DFT results

r²SCAN gives Lu2 O2 Sb1 (I4/mmm) a cell volume per atom of 18.4 A^3/atom.
SevenNet-0+D3(BJ) (machine-learned potential) gives Cd1 F6 Hf1 (P4/mmm) (-2.25% biaxial strain in the (001) plane) a cell volume per atom of 20.0 A^3/atom.
LAK gives Mg2 Si1 (Fm-3m) a cell volume per atom of 21.0 A^3/atom. In the lab, it shows a volume of 21.22 Å³/atom (diffraction).
r²SCAN predicts that Os4O5 (Cmcm) has a cell volume per atom of 12.2 A^3/atom.
SevenNet-l3i5 (machine-learned potential) predicts that Ag3 Bi1 O6 (Cmmm) has a cell volume per atom of 14.1 A^3/atom.
r²SCAN predicts that Sr2HfNiO6 (P4/mmm) (-1.5% biaxial strain in the (110) plane) has a cell volume per atom of 12.3 A^3/atom.
vdW-DF2 predicts that Ag1 I3 (R-3m) has a cell volume per atom of 44.7 A^3/atom.
Stillinger-Weber (force field) gives Cd1 S1 (R3m) a cell volume per atom of 24.8 A^3/atom. When Cd1 S1 (F-43m) is measured, the volume is 24.81 Å³/atom (diffraction).
MACE-MPA-0 (machine-learned potential) predicts that Ta1 Ti1 W3 (Fmm2) has a cell volume per atom of 16.5 A^3/atom.
r²SCAN gives O3 Ru1 Sr1 (P6_3/mmc) a cell volume per atom of 12.4 A^3/atom. When O3 Ru1 Sr1 (Pnma) is measured, the volume is 12.08 Å³/atom (diffraction).
PET-MAD-S 1.6 (machine-learned potential) predicts that Sc4In3N7 (I4/mmm) (-1% biaxial strain in the (001) plane) has a cell volume per atom of 11.7 A^3/atom.
MACE-MPA-0 (machine-learned potential) predicts that O12 Os1 Y6 (R-3) has a cell volume per atom of 13.9 A^3/atom.
r²SCAN gives As2 Cr3 O8 (P-1) (remark: not the ground state) a cell volume per atom of 12.8 A^3/atom.
BLYP+D3(BJ) gives Se (R-3m) a cell volume per atom of 26.6 A^3/atom. As measured, Se (P21/c) has a volume of 29.81 Å³/atom (299 K, diffraction).
r²SCAN predicts that Ge5 Se3 Sn2 Te4 (Cm) (+2% biaxial strain in the (100) plane) has a cell volume per atom of 29.5 A^3/atom.
r²SCAN gives Na2 S4 Sn1 Zn1 (I-42m) a cell volume per atom of 24.7 A^3/atom.
r²SCAN predicts that As2 O7 Si1 (P6_3/m) has a cell volume per atom of 12.9 A^3/atom.
MACE-MPA-0 (machine-learned potential) gives Ca1 Mn2 P2 (I4/mmm) (+0.5% biaxial strain in the (001) plane) a cell volume per atom of 14.9 A^3/atom.
MACE-MPA-0 (machine-learned potential) gives Au4Cu3Li (I4/mmm) a cell volume per atom of 15.1 A^3/atom.
HSE06+D3 gives I6 K1 Ta1 (C2/m) a cell volume per atom of 44.0 A^3/atom.
MACE-MPA-0 (machine-learned potential) gives Ce1 Cu1 Hf2 N4 (Cmcm) (+0.8% biaxial strain in the (001) plane) a cell volume per atom of 12.4 A^3/atom.
rev-vdW-DF2 predicts that Sn3S3Se2Te (P3m1) (+1.6% biaxial strain in the (0001) plane) has a cell volume per atom of 25.8 A^3/atom.
r2SCAN+D3(BJ) predicts that ordered GaTe0.5Se0.5 (P-3m1) (P-3m1 order with 0% unlike pairs) has a cell volume per atom of 27.4 A^3/atom.
r²SCAN predicts that Cd2 S2 Se1 Zn1 (Cmc2_1) has a cell volume per atom of 24.4 A^3/atom.
SevenNet-l3i5 (machine-learned potential) predicts that Ba1 F6 Na1 V1 (P312) (-1% biaxial strain in the (0001) plane) has a cell volume per atom of 17.1 A^3/atom.
r²SCAN predicts that Cu5 Li4 (I4/mmm) has a cell volume per atom of 12.5 A^3/atom.
r2SCAN-L predicts that KNa3I4 (Cmmm) has a cell volume per atom of 35.7 A^3/atom.
HSE gives Be1 Se2 Te1 Zn2 (P3m1) a cell volume per atom of 22.9 A^3/atom.
PET-MAD-S 1.6 (machine-learned potential) predicts that Ga5 Ir2 (C2/c) has a cell volume per atom of 16.4 A^3/atom.
PET-MAD-S 1.6 (machine-learned potential) predicts that wurtzite-stannite Cu2CdGeS4 (Pmn21) has a cell volume per atom of 19.8 A^3/atom. In experiments on Cu2CdGeS4 (Pmn21), the volume is 19.85 Å³/atom (diffraction).
r²SCAN gives Au1 Bi3 Co1 Cu1 (P-3m1) a cell volume per atom of 21.8 A^3/atom.
r²SCAN predicts that Ag2 As2 Au1 K3 (P2_1/m) has a cell volume per atom of 27.6 A^3/atom.